Task: estimate the MS-B86bl result for ScCo4Zn (#216).
Answer: cell volume per atom 13 Å3/atom

Task: estimate the r2SCAN result for Ca2Rh3Cu2B4 (#69).
Answer: cell volume per atom 13 Å3/atom

Task: estimate the MS0 result for TaMn4Rh (#216).
Answer: cell volume per atom 12 Å3/atom

Q: What does r2SCAN give for MgMnNi4Au2N2 (#139) ((100)-plane biaxial strain: -2%) (remark: not the ground state)?
A: The cell volume per atom is 12 Å3/atom.

Task: estimate the PBEsol result for V5RuGa2 (P-4m2).
Answer: cell volume per atom 13 Å3/atom

Task: estimate the HSE06 result for Au4Al3 (#139).
Answer: cell volume per atom 16 Å3/atom

Q: What does SOGGA give for Rh3Al5 (#35)?
A: The cell volume per atom is 14 Å3/atom.

Task: estimate the PBEsol result for Ta2CrIr (#123) (P = 16 GPa).
Answer: cell volume per atom 14 Å3/atom

Task: estimate the r2SCAN result for cuprite Cu2O (P = 8 GPa).
Answer: cell volume per atom 12 Å3/atom
Experimentally, Cu2O (Pn-3m) at ambient pressure has a volume of 12.97 Å³/atom (diffraction).

Task: estimate the PBEsol result for Sr3CaSe8 (#3) (+2.4% [001] uniaxial strain).
Answer: cell volume per atom 27 Å3/atom

Q: What does r2SCAN give for La2Ni3PdAs4 (#21)?
A: The cell volume per atom is 18 Å3/atom.

Task: estimate the PET-OMat-S (machine-learned potential) result for AcZn2PAs2N2 (#42).
Answer: cell volume per atom 18 Å3/atom